Calculated properties

V9Ga8Al4 [C2/m] was studied in PBE, where its volume equals 15.5 Å³/atom.

Within LDA, barium dichloride (BaCl2) [Pnma] (-3.6% biaxial strain in the (001) plane, other dimensions held) is found to have a calculated smallest direct gap of 4.480 eV.

YSeH [P-6m2] (-1.2% uniaxial strain along [11-20]) was studied in LDA (remark: without LO-TO splitting), where its top optical phonon equals 1176 cm-1.

Within r2SCAN, TaWS2Se2 [P3m1] (at 4 GPa) is found to have a calculated band gap of 0.00 eV.

CsKSnCl6 [F-43m] (-1.6% uniaxial strain along [001]) was studied in HSE06@PBE, where its calculated band gap equals 3.82 eV.

YFe6Ge6 [Cmcm] was studied in PBE, where its volume equals 14.2 Å³/atom.

Within PBE, open-framework Si (Si24) [Cmcm] (-1.5% biaxial strain in the (100) plane) is found to have a hole mass (harmonic mean over directions) of 0.300 m_e, an energy relative to the unstrained cell of 6.063 meV/atom and a mean in-plane stress, positive in tension of -2.981 GPa. Measurements on unstrained Si (phase not stated) find a hole mass of 0.16 m_e (lowest hole mass).

Within MACE-MPA-0+D3(BJ) (machine-learned potential), Cd3Hg3SSe5 [P3m1] (remark: without LO-TO splitting) is found to have a top optical phonon of 252 cm-1.

CoAgCu2Al6 [P3m1] (-1.6% uniaxial strain along [0001]) was studied in SevenNet-l3i5 (machine-learned potential), where its volume equals 15.3 Å³/atom.

Sr2NbSnO6 [I4/m] was studied in MACE-MPA-0 (machine-learned potential) (remark: without LO-TO splitting), where its top optical phonon equals 522 cm-1.

Within PBE, 1T-vanadium(IV) sulfide (on the lattice of CrS2) is found to have a net moment of 0.34 μB/atom.

Within AM05, tetragonal CsO2 [I4/mmm] (+1% biaxial strain in the (001) plane) is found to have a density of states within about 0.2 eV of the Fermi level of 2.314 states/eV per atom, a mean Fermi velocity of 0.916 10⁵ m/s, an energy relative to the unstrained cell of 0.199 meV/atom and a mean in-plane stress, positive in tension of 0.411 GPa.

Within PBE0@PBE, tin(II) oxide (SnO) [Pmn2_1] is found to have a calculated band gap of 2.65 eV. As measured, SnO (P4/nmm) has a band gap of 0.7 eV (indirect, optical absorption).

PbSn4S5 [I4/mmm] was studied in PET-OMAD-S (machine-learned potential), where its bulk modulus equals 60 GPa.

Sr3Ti2ZrO9 [P4/mmm] was studied in revPBE+U, where its calculated smallest direct gap equals 2.456 eV.

Within PBEsol, BC2As [Pmm2] (+2% biaxial strain in the (100) plane, other dimensions held) is found to have a mean distance to the nearest neighbour of 1.777 Å, a shortest distance from B to its first shell of neighbours of 1.717 Å and a longest distance from B to its first shell of neighbours of 1.717 Å.

Within HSE06@PBE, Cd2Zn6S6TeSe [Pm] (+1% biaxial strain in the (100) plane) is found to have a calculated smallest direct gap of 1.504 eV.

Within HSE06@PBE, InGaN2 [Pmc21] (-0.5% uniaxial strain along [001]) is found to have a calculated band gap of 1.43 eV. Experimentally, In0.5Ga0.5N (alloy, wurtzite, P63mc) has a band gap of 1.75 eV (film, 295 K, optical absorption).

Within PBE, Cd2SSe [R-3m] (remark: without LO-TO splitting) is found to have a top optical phonon of 201 cm-1.

KMgBiH6 [P3m1] was studied in r2SCAN, where its lattice constant a equals 6.203 Å, its lattice constant c equals 4.343 Å, its density equals 3.194 g/cm³ and its mean distance to the nearest neighbour equals 1.914 Å.

Within rSCAN, fluorite magnesium difluoride (-2% uniaxial strain along [110]) is found to have an energy relative to the unstrained cell of 0.699 meV/atom and a uniaxial stress, positive in tension of -1.056 GPa.

WMoTe4 [P3m1] was studied in r²SCAN+rVV10 (remark: doubtful: it includes the strain energy of another functional's geometry), where its energy relative to the P-3m1 order equals 0.024 meV/atom.

Within PBE, GaTa [Cmmm] (+3% uniaxial strain along [010]) is found to have a volume of 17.0 Å³/atom.

Within PBEsol, IrAuRuAl [Pmmm] (at 9 GPa) is found to have a density of states within about 0.2 eV of the Fermi level of 0.760 states/eV per atom and a mean Fermi velocity of 4.165 10⁵ m/s.